DFT results

Formula  Space group  Case  Method  Remark  Result  measured
CsLiCdSe2  Cm  -  LDA  -  theoretical band gap 1.45 eV  -
C6H8Cl4Hg2N2  P-1  -  DD-RSH-CAM  -  theoretical band gap 5.77 eV  -
AlLu2TaO7  Cmcm  -  PBEsol  -  directionally averaged hole effective mass (harmonic mean) 1.671 m₀  -
RbKAgP  P21/m  -  PBEsol  doubtful  directionally averaged hole effective mass (harmonic mean) 1.953 m₀  -
Bi₂Te₃  Fdd2  -  PBEsol  -  V/N 34.2 Å³/atom  Bi2Te3 (R-3m): volume = 33.95 Å³/atom (diffraction)
PrAg₃Sb₂  P-3m1  -  SevenNet-0 (machine-learned potential)  -  V/N 23.6 Å³/atom  -
CaRhO₆Br  P312  -  HSE06  -  V/N 12.2 Å³/atom  -
Sn₃Te₄  C2/m  -  MACE-MPA-0 (machine-learned potential)  doubtful; without LO-TO splitting  highest Γ-point phonon frequency 135 cm^-1  -
TiRuO₃  R3c  -  PET-OMat-S (machine-learned potential)  -  V/N 10.4 Å³/atom  -
fct CoPt  -  -  PBEsol  -  N(E) within ~0.2 eV of EF 1.088 states/eV per atom; mean carrier speed at the Fermi energy 3.858 10⁵ m/s; spin polarization ratio near the Fermi energy -62.04 %; largest local magnetic moment (spin contribution) 1.835 Bohr magnetons  ordered moment = 1.7 μB (for Co, on a powder)
KNbO3  Amm2  -  TASK  doubtful  directionally averaged hole effective mass (harmonic mean) 1.691 m₀  -
TiV₃Mo₈  P-4m2  -  PBEsol+DMFT  -  highest long-lived on-site d-electron moment in the paramagnetic (PM) phase 0.914 Bohr magnetons; maximum short-time (τ = 0) d-shell moment 2.145 Bohr magnetons; ratio of the quasiparticle effective mass to the band mass 1.420  -
MnPt9Au2  P4/mmm  -1.5% biaxial strain in the (100) plane  optB88-vdW  -  magnetization M 0.37 μ_B/atom  -
C₁₆H₁₀CdN₄O₂  P-1  -  LDA  doubtful: it includes the strain energy of another functional's geometry  formation energy from the elements -0.18 eV per atom  -
TiZr3SSe7  P3m1  +3.6% biaxial strain in the (0001) plane  HSE06+D3  -  lattice parameter a 3.840 angstrom; cell parameter along the c axis 24.54 angstrom; crystal density 4.803 g/cm3; mean nearest-neighbor separation 2.658 angstrom; shortest center-to-vertex distance in the Ti coordination polyhedron 2.613 angstrom; longest Ti–neighbour distance in the first coordination sphere 2.613 angstrom  -
Sn₃Ge₇C₂  Cm  -  PBEsol  -  formation energy from the elements 0.43 eV per atom  -